Calculated properties

Hf$_3$V$_3$N (space group Fd$\bar{3}$m) was studied in r2SCAN+rVV10, where its formation energy from the elements equals -0.62 eV per atom.

La2Mn6CrRh7O24 (space group R-3) was studied in HSE06, where its formation energy from the elements equals -1.75 eV per atom.

Within r2SCAN+rVV10, LaAs$_2$P$_3$ (space group P2$_1$/m) is found to have a formation energy from the elements of -0.61 eV per atom.

Al$_2$GeS (space group I$\bar{4}$2d) was studied in r2SCANh, where its formation energy from the elements equals -0.52 eV per atom.

Pb$_2$SbI (space group R$\bar{3}$m) was studied in r2SCANh, where its formation energy from the elements equals -0.37 eV per atom.

BiSc$_2$I$_2$ (space group R$\bar{3}$m) was studied in r2SCAN+D4, where its formation energy from the elements equals -1.15 eV per atom.

Within r2SCAN+rVV10, CdIn2Te4 (space group R-3m) (no spin) is found to have a formation energy from the elements of -0.38 eV per atom.

Within r2SCANh, PbMg$_8$Hg$_7$Zn$_{16}$S$_{32}$ (space group P$\bar{4}$2m) is found to have a formation energy from the elements of -0.97 eV per atom.

Within r²SCAN, C14 Laves phase ZrTc$_2$ is found to have a formation energy from the elements of -0.35 eV per atom.

Sc$_2$Mn$_4$Al$_3$C$_3$ (space group C2/c) was studied in r2SCAN+rVV10, where its formation energy from the elements equals -0.42 eV per atom.

Within r2SCAN+rVV10, Mg$_2$ZnAs$_2$ (space group Ibca) is found to have a formation energy from the elements of -0.57 eV per atom.

Within r2SCANh, AgCu$_{15}$Si$_8$Se$_{16}$S$_8$ (space group P1) is found to have a formation energy from the elements of -0.45 eV per atom.

Within optB86b-vdW, BiInSe$_3$ (space group R$\bar{3}$m) is found to have a formation energy from the elements of -0.44 eV per atom.

Within PBEsol, Hf$_3$SiC (space group Cmcm) is found to have a formation energy from the elements of -0.85 eV per atom.

TmGaS$_3$ (space group P2$_1$/m) was studied in HSE06+D3, where its formation energy from the elements equals -1.53 eV per atom.

Cu$_2$ZnSiTe$_2$S$_2$ (space group C2) was studied in r²SCAN, where its formation energy from the elements equals -0.39 eV per atom.

Ni$_4$Pb$_3$Si (space group P2$_1$/m) was studied in r²SCAN, where its formation energy from the elements equals 0.02 eV per atom.

Within HSE06+D3, MoTe$_7$S$_{16}$ (space group R$\bar{3}$m) is found to have a formation energy from the elements of 0.06 eV per atom.

MgHg$_8$Zn$_7$O$_{16}$ (space group R$\bar{3}$m) was studied in r2SCANh, where its formation energy from the elements equals -1.04 eV per atom.

Within r²SCAN, CaLaCu$_4$ (space group Immm) is found to have a formation energy from the elements of -0.14 eV per atom.

CrP (space group Pnma) was studied in r²SCAN, where its formation energy from the elements equals -0.57 eV per atom. In the lab, it shows a formation enthalpy of -124.2 kJ/mol (298.15 K, chemical vapour transport equilibria).

Within r2SCAN+rVV10, Tl3HoSe3 (space group P21/m) is found to have a formation energy from the elements of -1.09 eV per atom.

La$_2$Ni$_2$Cd (space group Cmmm) was studied in r²SCAN, where its formation energy from the elements equals -0.35 eV per atom.

sillenite-type Bi$_{12}$GeO$_{20}$ was studied in r²SCAN, where its formation energy from the elements equals -1.36 eV per atom.